Simulation summary

Co$_4$MoTa (space group F$\bar{4}$3m, #216) / SCAN / calculated band-gap energy 0.00 eV
Ta5N6 (space group P63/mcm), +1% uniaxial strain along [11-20] / rev-vdW-DF2 / calculated band-gap energy 0.00 eV
SnPbBr4 (space group P2/m) / GW (G0W0 from LDA) / calculated band-gap energy 3.11 eV
ZrSn2SiO8 (space group P3m1), on the lattice of TiSn2SiO8 / r2SCAN meta-GGA / calculated band-gap energy 3.81 eV
demicheleite-(Cl) (bismuth thiochloride), -0.5% (001) biaxial strain / r²SCAN+D3(BJ) / calculated band-gap energy 2.19 eV; vs measured: unstrained BiSCl (Pnma): band gap 1.89 eV (experimental value quoted from Springer Materials)
monoclinic ordered CdSe0.25S0.25Te0.5 (space group Pm, #6), under biaxial strain of +2.4% in the (001) plane / HSE06 hybrid DFT / calculated band-gap energy 0.48 eV
GeSi2 (space group C2/m), +3% biaxial strain in the (001) plane, other dimensions held / HSE06 hybrid DFT / calculated band-gap energy 0.91 eV
Ti$_2$SnSrO$_6$ (space group P4mm, #99) / r2SCAN meta-GGA / calculated band-gap energy 1.42 eV
TaLi$_2$AsO$_6$ (space group R3, #146) / DFT (PBE) / calculated band-gap energy 2.90 eV
FeAsCl (space group Pmn2$_1$, #31), pressure: 7.5 GPa / GW (G0W0 from PBE) / calculated band-gap energy 0.51 eV
Al$_3$B$_5$N$_8$ (space group Cm, #8), uniaxially strained by -2% along [100] / HSE06@PBE / calculated band-gap energy 4.53 eV
TaS$_2$ (tantalum disulphide) (space group P6$_3$mc, #186), lattice fixed to that of TaSe$_2$ / PBE+D3(BJ) / calculated band-gap energy 0.00 eV
TlBiS2 (space group R-3m) / r2SCAN meta-GGA / calculated band-gap energy 0.66 eV; vs measured: band gap 0.4 eV
h-BN (space group P63/mmc) / DFT-LDA / calculated band-gap energy 3.40 eV; vs measured: band gap 6.5 eV (hexagonal, approximate value)
MgCdF4 (space group Cmmm), +0.5% biaxial strain in the (001) plane / DFT (PBE) / calculated band-gap energy 4.09 eV
Zn$_2$Pb$_2$Se$_2$TeS (space group P3m1, #156) / r²SCANh / calculated band-gap energy 1.18 eV
AlGaCO (space group P6$_3$mc, #186), lattice fixed to that of InAlCO / HSE06 hybrid DFT / calculated band-gap energy 1.28 eV
HfGeSi (space group Fdd2, #43), pressure: 1.5 GPa / DFT (PBEsol) / calculated band-gap energy 0.00 eV
SbNbN$_2$Cl$_2$ (space group R3m, #160), +4.5% shear, axes [1$\bar{1}$00] and [0001] / PBE+D3(BJ) / calculated band-gap energy 0.00 eV
Al$_4$PAs$_3$ (space group Pm, #6), lattice fixed to that of Ga$_4$PAs$_3$ / DFT (PBEsol) / calculated band-gap energy 1.54 eV
Pb8SSe7 (space group Amm2) / rev-vdW-DF2 / calculated band-gap energy 0.31 eV
Mo$_2$GaLiO$_8$ (space group P$\bar{1}$, #2), -3.6% (010) biaxial strain / DFT-LDA / calculated band-gap energy 3.11 eV
SrZrFe4 (space group F-43m), no spin / DFT (PBEsol) / calculated band-gap energy 0.00 eV
1T'-molybdenum(IV) telluride, +4.5% (001) biaxial strain / DFT-LDA / calculated band-gap energy 0.00 eV; vs measured: MoTe2 (P21/m): band gap 0.01 eV (film, 1 layer, Arrhenius fit of resistance near charge neutrality)